DFT results

Pt2Th (Fd-3m, #227) (on the lattice of ThIr2) was studied in DFT-HSE06, where its calculated bandgap equals 0.00 eV. Experimentally, unstrained Pt2Th (I4/mmm) has a band gap of 0 eV (metallic, no gap).